Simulation summary

Within Stillinger-Weber (force field), Cd3ZnS2TeSe (Pm) (1/1 superlattice) is found to have a V/N of 26.2 Å³ per atom.
Within PBE, Zn4TeSeS2 (P-4m2) (1 + 1 superlattice) is found to have a theoretical density of 4.761 g/cm^3, an average nearest-neighbour interatomic distance of 2.436 Å, a lattice parameter a of 4.041 Å, a length of lattice vector c of 11.37 Å, an average distance from Se to its 4 nearest neighbors of 2.478 Å and an average distance from Te to its 4 nearest neighbors of 2.615 Å.
Within MACE-MPA-0 (machine-learned potential), Ba2TaSnO6 (P4/mmm) (1 + 1 superlattice) is found to have an arithmetic mean of the Voigt and Reuss shear moduli of 71.53 GPa and a Young's modulus (Voigt–Reuss–Hill average) of 173.1 GPa.
A two-dimensional structure of tungsten(IV) telluride (WTe2) (parallel-stacked bilayer, Te on top of W) was studied in HSE06 (remark: doubtful: the step to a band edge, which was taken from another method's bands, may not hold here), where its CBM depth below vacuum equals 3.48 eV.
Within PBE+D3(BJ), a two-dimensional structure of WSTe is found to have a lattice parameter a of 3.329 Å, an average nearest-neighbour interatomic distance of 2.526 Å and an out-of-plane distance between the outermost atoms of 3.408 Å.
Within PBE, Mg2TeSe (P4/mmm) (3 + 3 superlattice) is found to have a theoretical density of 4.435 g/cm^3, an average nearest-neighbour interatomic distance of 2.761 Å, a lattice parameter a of 4.085 Å, a length of lattice vector c of 17.18 Å, an average distance from Se to its 6 nearest neighbors of 2.827 Å and an average distance from Te to its 6 nearest neighbors of 2.934 Å.
Within PBEsol, Ti2NbVSi3Pd (Pmm2) (1/1 superlattice) is found to have an average distance from Nb to its 12 nearest neighbors of 2.756 Å.
Within PBE, a two-dimensional structure of NbSSe (parallel-stacked bilayer, Se on top of S) (remark: doubtful) is found to have a work function φ of 5.78 eV.
Within r2SCAN+rVV10, a two-dimensional structure of tungsten(IV) sulfide (WS2) (parallel-stacked bilayer, S on top of W) (remark: doubtful) is found to have an IP of 5.47 eV.
A two-dimensional structure of moly disulfide (MoS2) (bilayer, 180° twist, S on top of Mo) was studied in LAK, where its CBM depth below vacuum equals 4.26 eV.
Within PBE, Hg4TeSSe2 (P3m1) (1 + 1 superlattice) (remark: doubtful: it includes the strain energy of another functional's geometry) is found to have an E_f of -0.14 eV atom⁻¹.
A two-dimensional structure of BiSbTe3 (2L, θ = 0°, Te aligned over a deeper Te atom) was studied in PBEsol+D3(BJ) (remark: doubtful), where its CBM depth below vacuum equals 4.43 eV.
WMoSe2S2 (P-6m2) (2/2 superlattice) was studied in HSE06@PBE, where its theoretical band gap equals 1.26 eV. In the lab, WMoSe2S2 (alloy, P63/mmc) shows an optical gap of 1.74 eV (nanostructure, UV-Vis absorbance).
Within PET-OMat-S (machine-learned potential), InGaN2 (Cm) is found to have a V/N of 13.8 Å³ per atom.
Within PBEsol, PtPdSe4 (P2/m) is found to have a lattice parameter a of 4.778 Å, a b lattice parameter of 3.758 Å, a length of lattice vector c of 6.518 Å, a theoretical density of 8.759 g/cm^3, an average nearest-neighbour interatomic distance of 2.506 Å and a β angle of the conventional unit cell of 90.25 degrees.
Within PBE+D3(BJ), a sheet of Bi2Te2Se (two layers, parallel, Te over Te) is found to have an IP of 5.15 eV.
Within PBEsol, VMoN2 (P-6m2) is found to have an average DOS within approximately ±0.4 eV of the Fermi level of 0.428 states/eV per atom.
Sc2ZrAs2SeS (Pmm2) (2/2 superlattice) was studied in r2SCAN (remark: doubtful: it includes the strain energy of another functional's geometry), where its E_f equals -1.52 eV atom⁻¹.
Within LDA, a two-dimensional structure of SnSiCS (bilayer, 180° twist, Sn on top of S) (remark: doubtful) is found to have a CBM depth below vacuum of 3.58 eV.
orthorhombic palladium monosilicide was studied in PBEsol, where its average DOS within approximately ±0.4 eV of the Fermi level equals 0.258 states/eV per atom.
Within PBEsol, LiCuClBr (Pm) (1/1 superlattice) is found to have an arithmetic mean of the Voigt and Reuss shear moduli of 8.53 GPa, a Young's modulus (Voigt–Reuss–Hill average) of 23.73 GPa, a maximum phonon frequency at Γ (simulation cell) of 379.1 1/cm, a ν (Hill average) of 0.391, a longitudinal acoustic velocity (polycrystalline average) of 3.604 km s⁻¹ and a v_t (polycrystal) of 1.525 km s⁻¹.
Within PBEsol, ZrSnSe4 (Cmmm) is found to have an E_f of -0.68 eV atom⁻¹.
Within PBEsol, TaMo2 (Fmmm) is found to have a V/N of 16.0 Å³ per atom.
Within PBE, rutile germanium(IV) oxide (P4_2/mnm) is found to have a lattice parameter a of 4.489 Å, a length of lattice vector c of 2.906 Å, a theoretical density of 5.933 g/cm^3, an average nearest-neighbour interatomic distance of 1.900 Å and an average distance from Ge to its 6 nearest neighbors of 1.917 Å. As measured, GeO2 (P42/mnm) has a = 4.395, c = 2.852 Å (argutite (tetragonal)) and a density of 6.239 g/cm³ (tetragonal, 298 K).
CdPbHg2Se4 (P3m1) (1/1 superlattice) was studied in SevenNet-l3i5 (machine-learned potential), where its V/N equals 32.8 Å³ per atom.
gallium(III) antimonide (GaSb) was studied in PBE (remark: doubtful), where its arithmetic mean of the Voigt and Reuss shear moduli equals 27.71 GPa, its Young's modulus (Voigt–Reuss–Hill average) equals 68.88 GPa, its elastic constant C11 equals 71.06 GPa, its elastic constant C12 equals 31.49 GPa, its elastic constant C44 equals 34.72 GPa and its ν (Hill average) equals 0.243. In experiments on it, the shear modulus is 35.4 GPa (zincblende, isotropic polycrystal average), the Young's modulus is 88 GPa (zincblende, isotropic polycrystal average), the C11 is 88.5 GPa (single crystal, 298 K, adiabatic), the C12 is 40.23 GPa (single crystal, 300 K), the C44 is 43.3 GPa (zincblende, single crystal) and the Poisson's ratio is 0.31 (zincblende).
Within PET-OMat-S (machine-learned potential), WCo2Al (P4/mmm) is found to have a V/N of 12.7 Å³ per atom.
Within rev-vdW-DF2, MoTaS4 (P-6m2) is found to have an average DOS within approximately ±0.4 eV of the Fermi level of 0.328 states/eV per atom.
SnGe3S2Te2 (Pm) was studied in GW (G₀W₀@PBE), where its theoretical band gap equals 0.67 eV.
A sheet of BiSbSe3 was studied in LDA, where its theoretical min. direct gap equals 1.031 eV.
Within PBE+D3(BJ), Mo2TeSSe2 (R3m) (2/2 superlattice) is found to have a theoretical density of 7.024 g/cm^3, an average nearest-neighbour interatomic distance of 2.522 Å, a lattice parameter a of 3.304 Å, a length of lattice vector c of 76.44 Å, an average distance from S to its 3 nearest neighbors of 2.424 Å and an average distance from Te to its 3 nearest neighbors of 2.697 Å.
Within PET-OMAD-S (machine-learned potential), Hf2Ti2CN (I-4m2) (1/1 superlattice) is found to have an E_f of -1.01 eV atom⁻¹.